Simulation summary

According to SevenNet-0 (machine-learned potential), an ultrathin sheet of B2NSb (remark: doubtful: it relaxed to a cell whose proportions differ from the given one's by over 8%; without LO-TO splitting) has a highest optical phonon frequency at Γ of 1143 cm^-1. According to PET-MAD-S 1.6+D3(BJ) (machine-learned potential), AgAuBr4 (space group C2/m) (remark: without LO-TO splitting) has a highest optical phonon frequency at Γ of 231 cm^-1. At the PBEsol level, Hf2PtNiGe2 (space group R3m) (remark: without LO-TO splitting) shows a highest optical phonon frequency at Γ of 249 cm^-1. At the PET-OMat-S (machine-learned potential) level, Lu4FeZn3 (space group P4/mmm) (remark: without LO-TO splitting) shows a highest optical phonon frequency at Γ of 166 cm^-1. According to PET-OMat-S (machine-learned potential), Fe4CoPd3 (space group P4/mmm) (remark: without LO-TO splitting) has a highest optical phonon frequency at Γ of 242 cm^-1. At the PBEsol level, Ta2Mo3 (space group I4/mmm) (remark: without LO-TO splitting) shows a highest optical phonon frequency at Γ of 265 cm^-1. According to MACE-MPA-0 (machine-learned potential), CoRh (space group P4/nmm) (remark: without LO-TO splitting) has a highest optical phonon frequency at Γ of 218 cm^-1. According to PBEsol, Li2RhGa (space group F-43m) (ε_biax = +1.2% in the (001) plane) (remark: without LO-TO splitting) has a highest optical phonon frequency at Γ of 439 cm^-1. At the GFN1-xTB (tight binding) level, GaAl5P5N (space group P3m1) (remark: without LO-TO splitting) shows a highest optical phonon frequency at Γ of 445 cm^-1. According to HSE06, Nb3W5 (space group Im-3m) (remark: without LO-TO splitting) has a highest optical phonon frequency at Γ of 266 cm^-1. According to HSE06+D3(BJ), C10H4F3NO2S (space group P2_1/c) (pressurized to 4 GPa) (remark: without LO-TO splitting) has a highest optical phonon frequency at Γ of 3346 cm^-1. According to EAM (force field), Co3Cu5 (space group Pmm2) (remark: without LO-TO splitting) has a highest optical phonon frequency at Γ of 286 cm^-1. At the PBEsol level, PbMgSeTe (space group Pmn2_1) (remark: without LO-TO splitting) shows a highest optical phonon frequency at Γ of 271 cm^-1. According to WC, InAl2 (space group P-3m1) (remark: without LO-TO splitting) has a highest optical phonon frequency at Γ of 255 cm^-1. According to HSE06+D3(BJ), C12H12O4 (space group C2/m) (pressurized to 3 GPa) (remark: without LO-TO splitting) has a highest optical phonon frequency at Γ of 3254 cm^-1. At the PBEsol level, W2RuNi (space group P4/mmm) (remark: without LO-TO splitting) shows a highest optical phonon frequency at Γ of 240 cm^-1. According to r²SCAN, TaW7 (space group I4/mmm) (remark: without LO-TO splitting) has a highest optical phonon frequency at Γ of 212 cm^-1. At the SevenNet-0 (machine-learned potential) level, HgMn2Zn2STe4 (space group P1) (remark: without LO-TO splitting) shows a highest optical phonon frequency at Γ of 269 cm^-1. According to PET-OMat-S (machine-learned potential), Co6Al (space group R-3) (remark: without LO-TO splitting) has a highest optical phonon frequency at Γ of 352 cm^-1. According to PET-MAD-S 1.6 (machine-learned potential), AuAlSe2 (space group I-42d) (remark: without LO-TO splitting) has a highest optical phonon frequency at Γ of 346 cm^-1. According to PBEsol+D3(BJ), CO2 (space group P4_2/mnm) (remark: without LO-TO splitting) has a highest optical phonon frequency at Γ of 2366 cm^-1. Measurements on CO2 (alpha-CO2 (cubic), Pa-3) find a highest zone-centre phonon of 2344 cm⁻¹ (film, 65 K, infrared transmission spectroscopy). According to PET-OMat-S (machine-learned potential), NaK5P2 (space group P3m1) (remark: without LO-TO splitting) has a highest optical phonon frequency at Γ of 187 cm^-1. At the PET-MAD-S 1.6 (machine-learned potential) level, SrCaPt6In4 (space group P6/mmm) (remark: without LO-TO splitting) shows a highest optical phonon frequency at Γ of 233 cm^-1. At the PET-MAD-S 1.6+D3(BJ) (machine-learned potential) level, C2H6O6 (space group P21/c) (at 6 GPa) (remark: without LO-TO splitting) shows a highest optical phonon frequency at Γ of 3132 cm^-1. When C2H6O6 (P21/c) at ambient pressure is measured, the highest zone-centre phonon is 3498 cm⁻¹ (295 K, polarized infrared reflectance). According to PET-OMat-S (machine-learned potential), Mn2B3 (space group P63/mmc) (remark: without LO-TO splitting) has a highest optical phonon frequency at Γ of 802 cm^-1. According to PET-OMat-S (machine-learned potential), Hg2TlAlCl4 (space group Cm) (remark: doubtful: it relaxed to a cell whose proportions differ from the given one's by over 8%; without LO-TO splitting) has a highest optical phonon frequency at Γ of 476 cm^-1. At the r²SCAN level, HfZrTi2Fe2Ru2 (space group P-4m2) (remark: without LO-TO splitting) shows a highest optical phonon frequency at Γ of 327 cm^-1. According to PET-OMat-S (machine-learned potential), Sc3InN2 (space group P6_3/mmc) (remark: without LO-TO splitting) has a highest optical phonon frequency at Γ of 529 cm^-1. At the MACE-MPA-0 (machine-learned potential) level, Ag3Rh3Cu6Al4 (space group Cm) (remark: without LO-TO splitting) shows a highest optical phonon frequency at Γ of 323 cm^-1. At the r²SCAN+rVV10 level, TiPt2Se5Te (space group P3m1) (remark: without LO-TO splitting) shows a highest optical phonon frequency at Γ of 293 cm^-1. According to PET-OMat-S (machine-learned potential), MgLaFe2Sb2 (space group P-3m1) (remark: without LO-TO splitting) has a highest optical phonon frequency at Γ of 286 cm^-1. According to PBEsol, HfPdMnGa (space group F-43m) (remark: without LO-TO splitting) has a highest optical phonon frequency at Γ of 212 cm^-1.